DFT results

| Compound | Space group | Case | Method | Result | observed |
|---|---|---|---|---|---|
| AlGaNAs | P3m1, trigonal | - | LDA+SOC | density of states within about 0.2 eV of the Fermi energy 0.145 states/eV per atom | - |
| AlPt5P | P4/mmm, tetragonal | - | HSE06 | density of states within about 0.2 eV of the Fermi energy 0.095 states/eV per atom | - |
| HfScB4 | Immm, orthorhombic | - | LDA | density of states within about 0.2 eV of the Fermi energy 0.203 states/eV per atom | - |
| TaHfNbC3 | Imm2, orthorhombic | - | MS-B86bl | density of states within about 0.2 eV of the Fermi energy 0.285 states/eV per atom | - |
| LiTiHf | P4/nmm, tetragonal | - | MS2 | density of states within about 0.2 eV of the Fermi energy 0.912 states/eV per atom | - |
| YNiAgZn | R3m | - | r2SCAN | density of states within about 0.2 eV of the Fermi energy 0.558 states/eV per atom; average vF 5.245 10⁵ m/s | - |
| MgHf2Zr | P4mm | - | LDA | density of states within about 0.2 eV of the Fermi energy 0.938 states/eV per atom; average vF 2.880 10⁵ m/s | - |
| MoTiN | P31m, trigonal | - | HISS | density of states within about 0.2 eV of the Fermi energy 0.322 states/eV per atom | - |
| NiHf5 | P4/mmm, tetragonal | constrained to the Hf5Pd lattice | PBEsol+SOC | density of states within about 0.2 eV of the Fermi energy 1.112 states/eV per atom | - |
| Y2CuAl3 | Cm | - | rVV10 | density of states within about 0.2 eV of the Fermi energy 0.668 states/eV per atom | - |
| ZnNiPtCd | I-4m2, tetragonal | - | HSE12 | density of states within about 0.2 eV of the Fermi energy 0.235 states/eV per atom; average vF 10.96 10⁵ m/s | - |
| Co2MgB2 | I4/mmm, tetragonal | - | HSE06 | density of states within about 0.2 eV of the Fermi energy 0.142 states/eV per atom | - |
| MoZr3 | Immm, orthorhombic | - | PBEsol | density of states within about 0.2 eV of the Fermi energy 1.133 states/eV per atom; average vF 3.614 10⁵ m/s | - |
| fluorite-type nickel disilicide | - | (111)-plane biaxial strain: +1.2% | GAM | density of states within about 0.2 eV of the Fermi energy 0.303 states/eV per atom; average vF 6.618 10⁵ m/s; Drude ħω_p (rms average over x, y and z) 5.611 eV; unscreened plasma energy in the basal plane 5.676 eV; c-axis Drude plasma frequency 5.480 eV; direction-averaged ρλ 12.17 10⁻¹⁶ Ω m² | unstrained NiSi2 (Fm-3m): plasma energy 4.6 eV (Drude fit to optical constants); unstrained NiSi2 (Fm-3m): plasma energy 4.6 eV |
| Ga2MoTi2 | C2/m, monoclinic | - | r2SCAN | density of states within about 0.2 eV of the Fermi energy 0.572 states/eV per atom; Drude ħω_p (rms average over x, y and z) 3.078 eV; direction-averaged ρλ 17.73 10⁻¹⁶ Ω m² | - |
| V4ZnInN2 | P-6m2 | - | r2SCAN+rVV10+SOC | density of states within about 0.2 eV of the Fermi energy 0.693 states/eV per atom | - |
| ZrV2S2Se4 | C2/m | - | rVV10 | density of states within about 0.2 eV of the Fermi energy 0.514 states/eV per atom; spin polarization around the Fermi energy 67.19 %; largest single-site spin moment (m_max) 1.014 μB | - |
| Hf3SSe2Te3 | P3m1, trigonal | (0001)-plane biaxial strain: -4.5% | r2SCAN | density of states within about 0.2 eV of the Fermi energy 0.223 states/eV per atom | - |
| YInSc2Te2 | P4mm | +0.8% biaxial strain in the (001) plane | HSE06 | density of states within about 0.2 eV of the Fermi energy 0.594 states/eV per atom | - |
| Cu5As | Cmmm, orthorhombic | - | rMS-RPBEl | density of states within about 0.2 eV of the Fermi energy 0.312 states/eV per atom | - |
| AuMo | Pmmn, orthorhombic | constrained to the TaAu lattice | r2SCAN | density of states within about 0.2 eV of the Fermi energy 0.763 states/eV per atom; Drude ħω_p (rms average over x, y and z) 4.941 eV; direction-averaged ρλ 10.10 10⁻¹⁶ Ω m² | - |
| GaTi3 | Pmmn, orthorhombic | - | HSE06 | density of states within about 0.2 eV of the Fermi energy 0.486 states/eV per atom | - |
| AlCo3Sc2 | R-3m, rhombohedral | - | TPSS | density of states within about 0.2 eV of the Fermi energy 1.113 states/eV per atom | - |
| Mo2Si3C5 | R3m, rhombohedral | (0001)-plane biaxial strain: -1% | HISS | density of states within about 0.2 eV of the Fermi energy 0.262 states/eV per atom; strain-induced change in total energy 3.630 meV per atom; ⟨σ∥⟩ (tension positive) -5.071 GPa | - |